With r2SCAN, we obtain for ThCu2P2 [P-3m1] an average volume per atom of 18 A^3/atom. Experimentally, it has a volume of 18.18 Å³/atom (diffraction).
Calculations on indium gallium aluminum oxide (InGa2AlO6) [P21/m, monoclinic] with r2SCAN yield an average volume per atom of 11 A^3/atom.